DFT results

| crystal | space group | case | functional | atomic volume [Å3/atom] | experiment |
|---|---|---|---|---|---|
| C3H3IO2 | Cmce, no. 64 | at p = 1.5 GPa | r²SCAN+rVV10 | 12 | C3H3IO2 (Cmce) at ambient pressure: volume = 13.97 Å³/atom (213 K, diffraction) |
| Ti2Hf4SiGe3 | Amm2, no. 38 | - | r2SCAN | 18 | - |
| B2 RuHf | Pm-3m, no. 221 | uniaxial strain ∥ [111]: -1.5% | BLYP | 18 | unstrained RuHf (Pm-3m): volume = 16.77 Å³/atom (diffraction) |
| ScGe2 | Cmcm, no. 63 | - | HSE06 | 18 | - |
| ZnAg2SiS4 | Pc, no. 7 | uniaxial strain ∥ [001]: +1% | MACE-MPA-0 (machine-learned potential) | 22 | - |
| Sc2GeS | P3m1, no. 156 | - | PBEsol | 19 | - |
| CsHI2 | I4/mcm, no. 140 | uniaxial strain ∥ [100]: -1.5% | SevenNet-0 (machine-learned potential) | 46 | - |
| SnHg2Cu4GeS8 | Amm2, no. 38 | - | MACE-MPA-0 (machine-learned potential) | 21 | - |
| KRhF6 | R-3 | - | PBEsol | 14 | - |
| RhSi4O10 | P4/ncc | - | r²SCAN+D3(BJ) | 14 | - |
| Na2O | Fd-3m, no. 227 | - | r2SCAN | 41 | Na2O (Fm-3m): volume = 14.25 Å³/atom (diffraction) |
| AlIn4P4Sb | R3m, no. 160 | - | r2SCAN | 26 | - |